Calculations on BaPtCuGe$_2$ (#119) with LDA yield an average volume per atom of 20 A^3/atom.
With r2SCAN, we obtain for NaLiNb2S4 (P-3m1) an average volume per atom of 17 A^3/atom.
With rVV10, we obtain for BaSeSO$_6$ (#146) (ε$_{biax}$ = +1.6% in the (0001) plane) an average volume per atom of 23 A^3/atom.
Calculations on cubic Na3Sb (Fm-3m) (+1.5% biaxial strain in the (001) plane) with PBEsol yield an average volume per atom of 26 A^3/atom. When unstrained Na3Sb (P63/mmc) is measured, the volume is 29.48 Å³/atom (diffraction).
Calculations on ZnO (zinc monoxide) (#131) with MS-B86bl yield an average volume per atom of 12 A^3/atom. As measured, ZnO (P63mc) has a volume of 11.90 Å³/atom (298 K, diffraction).
With MACE-MPA-0 (machine-learned potential), we obtain for tetragonal barium lead oxide (#140) (ε$_{biax}$ = +2% in the (100) plane) an average volume per atom of 17 A^3/atom. In experiments on unstrained BaPbO3 (C2/m), the volume is 15.47 Å³/atom (diffraction).
With PBEsol, we obtain for Pd$_4$ZnGaP (#123) an average volume per atom of 14 A^3/atom.
With PBEsol, we obtain for Ca$_2$Co$_2$BSi (#71) (ε$_{biax}$ = -2% in the (100) plane) an average volume per atom of 17 A^3/atom.
With r2SCAN, we obtain for WHfO4 (Imm2) an average volume per atom of 20 A^3/atom.
Calculations on Li$_2$AuCl (#225) with PBEsol yield an average volume per atom of 17 A^3/atom.
Calculations on NaLi$_2$Nb$_3$O$_6$ (#8) with GAM yield an average volume per atom of 11 A^3/atom.
With HSEsol, we obtain for AuCu$_4$Sb (#216) an average volume per atom of 14 A^3/atom.
With r2SCAN, we obtain for NaAcSbH (P-6m2) (+1% uniaxial strain along [0001]) an average volume per atom of 24 A^3/atom.
Calculations on PbSnSSe (#160) (ε$_{biax}$ = -3% in the (0001) plane) with SevenNet-0 (machine-learned potential) yield an average volume per atom of 27 A^3/atom.
With r2SCAN, we obtain for CuGeAs$_2$ (#122) an average volume per atom of 21 A^3/atom.
With SevenNet-l3i5 (machine-learned potential), we obtain for MgGe$_2$S$_2$Se (#71) an average volume per atom of 21 A^3/atom.
With PBEsol, we obtain for ZrVB$_4$ (#191) (1/1 superlattice) an average volume per atom of 9 A^3/atom.
Calculations on K$_2$SrTa$_2$O$_7$ (#139) (P = 12 GPa) with LDA yield an average volume per atom of 13 A^3/atom. When K2SrTa2O7 (I4/mmm) at ambient pressure is measured, the volume is 14.42 Å³/atom (diffraction).
With r2SCAN+D3(BJ), we obtain for HfNb$_2$Se$_6$ (#162) an average volume per atom of 23 A^3/atom.
Calculations on Sn4Ge2SeTe5 (P3m1) with PET-OMat-S (machine-learned potential) yield an average volume per atom of 31 A^3/atom.
Calculations on AgAlSe$_2$ (silver aluminium diselenide) (#166) with PBEsol+D3 yield an average volume per atom of 23 A^3/atom. Experiment gives AgAlSe2 (I-42d) a volume of 23.83 Å³/atom (diffraction).
Calculations on NbWRuCu (#25) with r2SCAN yield an average volume per atom of 15 A^3/atom.
Calculations on MgCd$_2$O$_3$ (#164) with r2SCAN yield an average volume per atom of 12 A^3/atom.
Calculations on HfSn$_2$S$_6$ (#148) (P = 2 GPa) with r2SCAN+rVV10 yield an average volume per atom of 22 A^3/atom.
Calculations on RuCuZn$_2$ (#225) with WC yield an average volume per atom of 13 A^3/atom.
Calculations on CaLaZn$_3$In (#156) with vdW-DF2 yield an average volume per atom of 26 A^3/atom.
Calculations on La2Pt4ZnAg3 (C222) (+1% biaxial strain in the (100) plane) with HSE06 yield an average volume per atom of 21 A^3/atom.
With r2SCAN, we obtain for Ca3Lu4O9 (R32) an average volume per atom of 14 A^3/atom.
With PBEsol, we obtain for Ga7AlAs7Bi (R3m) an average volume per atom of 24 A^3/atom.
With r2SCAN+SOC, we obtain for RbMgRhH$_6$ (#216) an average volume per atom of 12 A^3/atom.
Calculations on Sc$_3$CoAl$_3$Ge$_2$ (#189) (ε$_{biax}$ = +1% in the (10$\bar{1}$0) plane) with r2SCAN yield an average volume per atom of 17 A^3/atom.
Calculations on Ba7SrO8 (P-6m2) with PET-OMAD-S (machine-learned potential) yield an average volume per atom of 20 A^3/atom.